At the DFT (r2SCAN) level, Al2PSb [I-42d] shows an average volume per atom of 24.6 Å³/atom.

According to hybrid DFT (HSE06), rock salt InP (at a pressure of 1 GPa) has an average volume per atom of 20.3 Å³/atom. Measurements on InP (F-43m) at ambient pressure find a volume of 25.27 Å³/atom (diffraction).

According to DFT (PBEsol), Nb$_4$MoSi$_3$C$_8$ [P3m1, #156] ((0001) in-plane biaxial strain of +0.8%) has an average volume per atom of 12.5 Å³/atom.

At the DFT (r2SCAN) level, c-TiS$_2$ ((110) in-plane biaxial strain of +2%) shows an average volume per atom of 20.3 Å³/atom. Measurements on unstrained TiS2 (C2/m) find a volume of 39.12 Å³/atom (diffraction).

According to GFN1-xTB (tight binding), Zr2S [P63/mmc] has an average volume per atom of 24.8 Å³/atom.

According to vdW-DF-cx, CaSe [R$\bar{3}$m, #166] has an average volume per atom of 36.7 Å³/atom.

At the PET-OMat-S (machine-learned potential) level, MgZn$_3$Te$_4$ [P$\bar{4}$m2, #115] shows an average volume per atom of 30.8 Å³/atom.

At the HSE06+D3 level, 3R-WS2 [R3m] shows an average volume per atom of 18.0 Å³/atom. Experimentally, it has a volume of 17.74 Å³/atom (diffraction).